formula & symmetry & case & functional & remark & result & experiment \\
\hline
TaN & I41md & +1.6% biaxial strain in the (001) plane & GW (G0W0@HSE06) & - & calculated smallest direct gap 1.208 eV & - \\
LiNbOsSn & F-43m & - & MACE-MPA-0+D3(BJ) (machine-learned potential) & - & longitudinal speed of sound in a polycrystal 5.376 km/s; transverse speed of sound in a polycrystal 2.601 km/s; elastic Debye temperature 350.2 K & - \\
ordered Ga0.25Al0.75N & P-43m & +1.5% biaxial strain in the (111) plane, other dimensions held & PBEsol & - & calculated smallest direct gap 3.087 eV & Ga0.25Al0.75N (alloy, P63mc): band gap 5.2 eV (film, doped, 295 K, photoluminescence) \\
ordered Sn0.4Ge0.6S0.2Se0.8 & R3m & - & vdW-DF2 & doubtful: it relaxed to a cell whose proportions differ from the given one's by over 8% & calculated band gap 0.65 eV & - \\
Zr4PN3 & Pm-3m & - & PBEsol & - & longitudinal speed of sound in a polycrystal 7.601 km/s; transverse speed of sound in a polycrystal 4.402 km/s; elastic Debye temperature 611.7 K & - \\
ordered Mg0.4Cd0.4Hg0.2Te & R3m & - & PBEsol+U & - & mean electron mass 0.06 electron masses & - \\
YPdP & F-43m & - & r²SCAN & - & lowest optical phonon at the zone centre (negative if imaginary) 167.1 cm⁻¹ & - \\
ordered Sc0.25Ga0.5Al0.25N & R-3m & on the lattice of ScIn2AlN4 & HSE12 & - & calculated smallest direct gap 3.148 eV & - \\
ordered Sc0.5In0.25Al0.25N & Cmmm & -2% biaxial strain in the (100) plane & SevenNet-0 (machine-learned potential) & - & energy relative to the unstrained cell 12.25 meV/atom; mean in-plane stress, positive in tension -9.143 GPa & - \\
YFeB2O6 & R-3 & - & r²SCAN-L & not the ground state & net moment 0.50 μB per atom & - \\
MgMoAu2 & P4/mmm & on the lattice of MgMoIr2 & LDA & - & density of states within about 0.2 eV of the Fermi level 0.416 states/eV per atom; mean Fermi velocity 5.834 10⁵ m/s & - \\
NiAg3In2 & P-3m1 & - & HSE06 & - & energy of formation -0.03 eV per atom & - \\
ilmenite-type CaPbO3 & - & - & MACE-MPA-0+D3(BJ) (machine-learned potential) & - & shear modulus (Hill average) 45.93 GPa; Young's modulus (Hill average) 121.5 GPa; elastic constant C11 207.8 GPa; elastic constant C12 116.4 GPa; elastic constant C13 72.38 GPa; elastic constant C33 134.0 GPa & - \\
Mn2CuGe & P4/mmm & - & HSEsol & doubtful: it relaxed to a cell whose proportions differ from the given one's by over 8%; without LO-TO splitting & top optical phonon 236 cm⁻¹ & - \\
BAl6N6As & R3m & - & PET-OMAD-S (machine-learned potential) & - & volume 11.2 Å³ per atom & - \\
MgAg2GeSSe3 & Cm & - & HSE06 & - & calculated smallest direct gap 1.324 eV; hole mass (harmonic mean over directions) 0.410 m_e & - \\